{"formula": "FeSi-type RuSi", "sg": "P213, cubic", "experiment": "band gap = 0.31 eV (activated resistivity)", "xc": "GW (G0W0 from PBEsol)", "remark": "doubtful: the step to a band edge, which was taken from another method's bands, may not hold here", "computed band-gap energy [eV]": 0.32}
{"formula": "ordered Ta0.5Nb0.5As", "sg": "Imm2, orthorhombic", "case": "biaxially strained by +1.6% in the (100) plane", "xc": "PBE0", "computed band-gap energy [eV]": 0.00}
{"formula": "ordered Hf0.5Ti0.5SiC2", "sg": "P3m1, trigonal", "xc": "PBE", "computed band-gap energy [eV]": 1.02}
{"formula": "YAlO3", "sg": "R-3c, rhombohedral", "xc": "HSE06@PBE", "computed band-gap energy [eV]": 7.05}
{"formula": "Se", "sg": "C2/m, monoclinic", "experiment": "Se (grey (trigonal), P3121): band gap = 1.8 eV", "xc": "HSE06", "computed band-gap energy [eV]": 0.00}
{"formula": "ZrPdSn", "sg": "F-43m", "case": "+1.5% biaxial strain in the (111) plane", "xc": "PBE", "computed band-gap energy [eV]": 0.33}
{"formula": "Co2AgAl", "sg": "Fm-3m, cubic", "xc": "LAK", "computed band-gap energy [eV]": 0.00}
{"formula": "InCuGa2O4", "sg": "P-6m2, hexagonal", "case": "+1.12% shear deformation between [0001] and [11-20]", "xc": "PBEsol", "computed band-gap energy [eV]": 0.00}
{"formula": "HfZrO4", "sg": "I-4m2", "case": "on the lattice of HfTiO4", "xc": "GW (G0W0 from PBE)", "computed band-gap energy [eV]": 6.01}
{"formula": "ZrPd4AuZn2", "sg": "R-3m, rhombohedral", "case": "at p = 5 GPa", "xc": "PBEsol", "computed band-gap energy [eV]": 0.00}
{"formula": "BeZnO2", "sg": "P3m1", "case": "+1.5% biaxial strain in the (0001) plane", "xc": "WC", "computed band-gap energy [eV]": 2.12}
{"formula": "HfMo2", "sg": "Fd-3m, cubic", "experiment": "HfMo2 (Laves): band gap = 0 eV (a metal, no gap)", "xc": "WC", "computed band-gap energy [eV]": 0.00}
{"formula": "LiZnP", "sg": "F-43m", "case": "+2.25% uniaxial strain along [110]", "experiment": "unstrained LiZnP (half-Heusler, F-43m): band gap = 2.04 eV", "xc": "GW (G0W0 from PBE)", "computed band-gap energy [eV]": 1.67}
{"formula": "ordered In0.25Ga0.375Al0.375N", "sg": "Pm, monoclinic", "case": "(100) biaxial strain, ε_∥ = +1%, ε_⊥ = 0", "xc": "PBE0@PBE", "computed band-gap energy [eV]": 3.23}
{"formula": "Ba2ZrSnO6", "sg": "Fm-3m, cubic", "experiment": "BaZr0.5Sn0.5O3 (alloy, Pm-3m): band gap = 4.2 eV (UV-vis diffuse reflectance at room temperature)", "xc": "HSE06@PBE", "computed band-gap energy [eV]": 6.05}
{"formula": "ferroelectric LiNbO3", "sg": "R3c, rhombohedral", "experiment": "band gap = 4.19 eV (ultraviolet reflectivity)", "xc": "HSE06@PBE", "computed band-gap energy [eV]": 5.45}
{"formula": "CaPbPt3O8", "sg": "R3m, rhombohedral", "xc": "PBE0@PBE", "computed band-gap energy [eV]": 2.45}
{"formula": "W3CP2", "sg": "R32, rhombohedral", "case": "lattice parameters set to Ta3CP2 values", "xc": "BLYP", "computed band-gap energy [eV]": 0.00}
{"formula": "MgGeN2", "sg": "R-3m, rhombohedral", "case": "biaxially strained by +1% in the (0001) plane", "experiment": "MgGeN2 (Pna21): band gap = 4.28 eV (film, optical transmittance)", "xc": "PBE", "computed band-gap energy [eV]": 2.38}
{"formula": "AlB2N2P", "sg": "P3m1, trigonal", "xc": "HSEsol", "computed band-gap energy [eV]": 1.41}
{"formula": "K5NaSe3", "sg": "P-62m, hexagonal", "case": "at p = 6 GPa", "xc": "WC", "computed band-gap energy [eV]": 1.06}
{"formula": "SnSSe", "sg": "P21/m", "experiment": "SnSSe (alloy, P-3m1): band gap = 1.59 eV (nanostructure, diffuse reflectance)", "xc": "HSEsol", "computed band-gap energy [eV]": 1.21}
{"formula": "ordered SnS0.6Se1.4", "sg": "Cm, monoclinic", "xc": "HSE06@PBE", "computed band-gap energy [eV]": 1.22}
{"formula": "Na4TeO5", "sg": "P-1, triclinic", "xc": "PBE0", "computed band-gap energy [eV]": 4.52}